MgCd3 [I4/mmm] / SG4 / calculated band gap: 0.00 eV; vs expt.: MgCd3 (DO_19, P63/mmc): band gap 0 eV (a metal, no gap)
Cd3In3P3Se2S [Cm], at 0.5 GPa / DD-r²SCANH / calculated band gap: 1.72 eV
CuMo$_5$ [Cmmm, #65], on the lattice of TiMo5 / DFT-HSE06 / calculated band gap: 0.00 eV
Zn$_2$STe [R3m, #160] / DFT-r2SCAN / calculated band gap: 0.77 eV; vs expt.: ZnS0.5Te0.5 (alloy): band gap 2.36 eV
stannous bromide (SnBr$_2$) [C2/m, #12], +0.75% uniaxial strain along [100] / DFT-HSE06 / calculated band gap: 2.49 eV; vs expt.: unstrained SnBr2 (Pnma): band gap 3.4 eV (powder, 300 K, diffuse reflectance)
Nb3Pd [Pm-3n], on the lattice of V3Pd / DFT-HSE06 / calculated band gap: 0.00 eV
GeBi2Te4 [R-3m] / DFT-HSE06 / calculated band gap: 1.00 eV; vs expt.: band gap 0.2 eV (0 K)
Zn$_2$Al$_2$Se$_5$ [P-3m1, #164] / rVV10 / calculated band gap: 0.36 eV
ScIrRhGa [F-43m], on the lattice of ScIrCoGa / DFT-r2SCAN / calculated band gap: 0.00 eV
Zn$_4$Se$_3$Te [Cm, #8] / DFT-PBEsol / calculated band gap: 0.82 eV
SrTiPt$_2$Al [I-4m2, #119] / DFT-r2SCAN / calculated band gap: 0.00 eV
Ti2Se [P63/mmc] / HISS / calculated band gap: 0.00 eV
Sr7CaAs4 [R3m] / DFT-HSE06 / calculated band gap: 0.00 eV
Al$_2$GaSb$_3$ [R3, #146] / TASK / calculated band gap: 1.27 eV
Na$_3$AuO [Pm-3m, #221] / DFT-HSE06 / calculated band gap: 1.78 eV
Sr$_3$CaBr$_8$ [I4/mmm, #139] / EV93 / calculated band gap: 4.77 eV
Na$_2$GeMoN$_4$ [I-4, #82] / SOGGA / calculated band gap: 1.76 eV
stannite CuZn$_2$InS$_4$ [I-42m, #121] / DFT-HSE06 / calculated band gap: 2.07 eV
Pt$_4$Si$_3$Ge$_5$ [P-43m, #215] / DFT (LDA) / calculated band gap: 0.00 eV
Pb$_5$SnS$_4$Se$_2$ [P-3m1, #164], -1.2% biaxial strain in the (11-20) plane / DFT-r2SCAN / calculated band gap: 0.26 eV
CsMgBr3 [P63/mmc], on the lattice of CsMgI3 / B3LYP / calculated band gap: 5.07 eV
Y$_2$SbSe [C2/m, #12] / DFT-HSE06 / calculated band gap: 0.00 eV
Ir2Cu2Pd [C2/m] / DFT-HSE06 / calculated band gap: 0.00 eV
AuInGa$_2$ [P4/mmm, #123], on the lattice of AuInSn2 / DFT-HSE06 / calculated band gap: 0.00 eV